First-principles data

Compound	Space group	Case	measured	Functional	Calculated band gap E_g [eV]
tetragonal Sr2Ca3Bi2O2	No. 115	-	-	r²SCAN0	2.23
monoclinic Cu2CdSnSe3Te	No. 8	under biaxial strain of -0.5% in the (010) plane	-	r²SCAN0	1.42
cubic Ba4Cu	No. 221	-	-	vdW-DF-C09	0.00
Rb2PdHg2Cl8	C2/m	-	-	RS-DDH	4.65
Ta2ZrWC2	P3m1	-	-	HISS	0.00
AuIn2	Fm-3m	-0.8% uniaxial strain along [111]	unstrained AuIn2 (Fm-3m): band gap = 0 eV (a metal, no gap)	HSE06	0.00
Nb2PdSi2	Immm	-	-	HSE03	0.00
Janus SnSSe	P3m1	+1% uniaxial strain along [11-20]	SnSSe (alloy, P-3m1): band gap = 1.59 eV (nanostructure, diffuse reflectance)	LDA	0.49
orthorhombic Y2Se2Te	No. 71	-	-	PBEsol	1.25
tetragonal PtAuAgIn	No. 131	-	-	HSE06	0.00
orthorhombic KHg2InSe4	No. 23	-	-	RS-DDH	2.43
orthorhombic TiTaB2	No. 38	-	-	HSE06	0.00
tetragonal Sc4TiO4	No. 87	-	-	r2SCAN	0.00
rhombohedral InGaAl3N5	No. 160	-	-	LDA	1.49
rhombohedral K2BaSrI6	No. 146	under biaxial strain of -1.5% in the (0001) plane	-	r²SCAN0	6.18
orthorhombic RbMg3ZnPAs2	No. 25	-	-	r²SCANh	2.02